Computed values

| Formula | Symmetry | System | Method | Result | experiment |
|---|---|---|---|---|---|
| CuMoO4 (cupric molybdate) | #63 | +2.4% axial strain in the [100] direction | r2SCAN meta-GGA | average volume per atom 12.8 Å³/atom | unstrained CuMoO4 (P-1): volume = 12.68 Å³/atom (diffraction) |
| C5BCl2MnO5 | #43 | external pressure of 2 GPa | optB88-vdW | effective mass of electrons 1.87 mₑ | - |
| CaIn2O4 (calcium indium oxide) | #139 | - | r2SCAN meta-GGA | E_f -2.07 eV atom⁻¹ | - |
| B5P2AsSb2 | #1 | P1 configuration, 67% heteroatomic pairs | GGA-PBEsol | configurational energy (C2 ordering taken as zero) 0.757 meV per atom | - |